Computed values

Q: What does DFT-HSE06 give for monoclinic GeSiCSn [Cm, monoclinic]?
A: The density of states within about 0.4 eV of the Fermi level is 0.015 states/eV per atom.

Task: estimate the DFT-r2SCAN result for FeCo8Ni [Pm].
Answer: density of states within about 0.4 eV of the Fermi level 0.846 states/eV per atom, spin polarisation near the Fermi level -71.36 % and largest spin moment on one atom 2.892 μB

Q: What does HSE06+D3(BJ) give for a neutral Se vacancy (site 3 of 4) in Hf3TaSe8 [P-3m1] (36-atom cell)?
A: The density of states within about 0.4 eV of the Fermi level is 0.337 states/eV per atom.

Task: estimate the DFT-PBEsol result for a neutral Mn vacancy in K3Mn2O8 [R-3m] (26-atom cell).
Answer: density of states within about 0.4 eV of the Fermi level 0.458 states/eV per atom, spin polarisation near the Fermi level 37.87 %, net spin moment of the cell 6.995 μB and largest spin moment on one atom 1.432 μB

Task: estimate the DFT-HSE06 result for tetragonal Ti4NiGe3 [I4/mcm, tetragonal].
Answer: density of states within about 0.4 eV of the Fermi level 0.429 states/eV per atom, spin polarisation near the Fermi level -3.44 % and largest spin moment on one atom 0.707 μB

Q: What does optB88-vdW give for hexagonal BaRh3Ge2 [P6/mmm, hexagonal] (remark: doubtful)?
A: The density of states within about 0.4 eV of the Fermi level is 0.447 states/eV per atom.

Q: What does DFT-r2SCAN give for a Bi-on-Ta substitution in Ta2GaC MAX phase [P63/mmc, hexagonal] (substituted fraction x = 1/16)?
A: The density of states within about 0.4 eV of the Fermi level is 0.343 states/eV per atom.

Q: What does DFT-r2SCAN give for rhombohedral La8Bi3Te4Se [R-3m, rhombohedral]?
A: The density of states within about 0.4 eV of the Fermi level is 0.549 states/eV per atom.

Q: What does DFT-r2SCAN give for TaFePt2 [P4/mmm]?
A: The density of states within about 0.4 eV of the Fermi level is 0.592 states/eV per atom, the spin polarisation near the Fermi level is 3.19 % and the largest spin moment on one atom is 2.055 μB.

Task: estimate the r2SCAN+rVV10 result for an I-on-Se substitution (site 2 of 4) in monoclinic Ta3RuSe8 [Cm, monoclinic] (substituted fraction x = 1/16) (remark: doubtful: a reported test of magnetic order or of stability may not show what is said of it).
Answer: density of states within about 0.4 eV of the Fermi level 0.291 states/eV per atom

Q: What does DFT-HSE06 give for Ru substituting for In in Ni3In [Pm-3m] (25% Ru)?
A: The density of states within about 0.4 eV of the Fermi level is 0.264 states/eV per atom, the spin polarisation near the Fermi level is -8.81 %, the net spin moment of the cell is 10.09 μB and the largest spin moment on one atom is 2.178 μB.

Task: estimate the mTASK result for rhombohedral BaZn2Al [R3m, rhombohedral].
Answer: density of states within about 0.4 eV of the Fermi level 0.518 states/eV per atom

Task: estimate the DFT-PBEsol result for a Pt-on-Ni substitution in tetragonal Ba3Ni2O6 [I4/mmm, tetragonal] (substituted fraction x = 1/8).
Answer: density of states within about 0.4 eV of the Fermi level 0.611 states/eV per atom, spin polarisation near the Fermi level 1.40 %, net spin moment of the cell 6.729 μB and largest spin moment on one atom 0.736 μB

Q: What does AM05 give for orthorhombic WP2?
A: The density of states within about 0.4 eV of the Fermi level is 0.188 states/eV per atom.

Task: estimate the rev-vdW-DF2 result for the neutral Al vacancy (4-fold site) in tetragonal BaZnAl3 [I4mm, tetragonal] (45-atom supercell).
Answer: density of states within about 0.4 eV of the Fermi level 0.354 states/eV per atom

Q: What does DFT-r2SCAN give for tetragonal WV2O6 [P42/mnm, tetragonal]?
A: The density of states within about 0.4 eV of the Fermi level is 0.369 states/eV per atom, the spin polarisation near the Fermi level is 99.24 % and the largest spin moment on one atom is 1.565 μB.
In experiments on it, the ordered moment is 0.9 μB (for V, neutron powder diffraction).

Q: What does DFT-r2SCAN give for tetragonal Ti8GaC4 [I4/m, tetragonal]?
A: The density of states within about 0.4 eV of the Fermi level is 0.555 states/eV per atom.

Q: What does DFT (LDA) give for a Ni-on-Cu substitution in trigonal Cu2Al3 [P-3m1, trigonal] (substituted fraction x = 1/12)?
A: The density of states within about 0.4 eV of the Fermi level is 0.267 states/eV per atom.

Q: What does HISS give for ζ-Cu10Sn3 [P63/m, hexagonal]?
A: The density of states within about 0.4 eV of the Fermi level is 0.165 states/eV per atom.

Task: estimate the DFT-r2SCAN result for tetragonal NbRuPt2 [P4/mmm, tetragonal].
Answer: density of states within about 0.4 eV of the Fermi level 0.556 states/eV per atom

Task: estimate the MS-PBEl result for monoclinic Ca2LaCu4Si4 [C2/m, monoclinic].
Answer: density of states within about 0.4 eV of the Fermi level 0.427 states/eV per atom

Q: What does DFT-PBEsol give for tetragonal YPt3As [I4mm, tetragonal]?
A: The density of states within about 0.4 eV of the Fermi level is 0.423 states/eV per atom.

Q: What does DFT (LDA) give for a Cu-on-Zn substitution in tetragonal V2Ir3Zn [P4/mmm, tetragonal] (substituted fraction x = 1/4)?
A: The density of states within about 0.4 eV of the Fermi level is 0.880 states/eV per atom.

Task: estimate the DFT-PBEsol result for Al substituting for Ge (10-fold site) in ZrTi6Ge4 [C2/m] (1 in 12).
Answer: density of states within about 0.4 eV of the Fermi level 0.963 states/eV per atom

Q: What does DFT-HSE06 give for orthorhombic Pd8InGa2 [Immm, orthorhombic]?
A: The density of states within about 0.4 eV of the Fermi level is 0.256 states/eV per atom.

Task: estimate the vdW-DF-cx result for rhombohedral Cu3Al4 [R-3m, rhombohedral].
Answer: density of states within about 0.4 eV of the Fermi level 0.317 states/eV per atom

Q: What does r2SCAN+rVV10 give for a Ni-on-Co substitution (next to 9 Co and 3 Rh) in trigonal RhCo2Ag [P3m1, trigonal] (substituted fraction x = 1/18) (remark: doubtful: the cells may differ in a second way, such as a distortion that only some of them made, so their differences needn't come from the stated change)?
A: The density of states within about 0.4 eV of the Fermi level is 0.740 states/eV per atom.

Q: What does DFT-HSE06 give for the neutral Sc vacancy in hexagonal ScPt3Al2 [P63/mmc, hexagonal] (48-atom supercell)?
A: The density of states within about 0.4 eV of the Fermi level is 0.237 states/eV per atom.

Q: What does DFT (LDA) give for cubic PuH2 [Fm-3m, cubic] (remark: not the ground state)?
A: The density of states within about 0.4 eV of the Fermi level is 1.843 states/eV per atom, the spin polarisation near the Fermi level is 84.18 % and the largest spin moment on one atom is 4.210 μB.

Task: estimate the DFT-PBEsol result for a Te-on-Se substitution in rhombohedral AgInSe2 [R-3m, rhombohedral] (substituted fraction x = 1/26).
Answer: density of states within about 0.4 eV of the Fermi level 0.360 states/eV per atom

Task: estimate the OFR2 result for the neutral C vacancy (next to 5 Ta and 1 Zr) in tetragonal ZrTa3C4 [I4/mmm, tetragonal] (40-atom supercell).
Answer: density of states within about 0.4 eV of the Fermi level 0.304 states/eV per atom

Q: What does DFT-HSE06 give for a neutral Nb antisite on the Ta site (14-fold site) in tetragonal ordered Ta1.5Nb0.5Mo [P4/mmm, tetragonal] (24-atom supercell)?
A: The density of states within about 0.4 eV of the Fermi level is 0.838 states/eV per atom.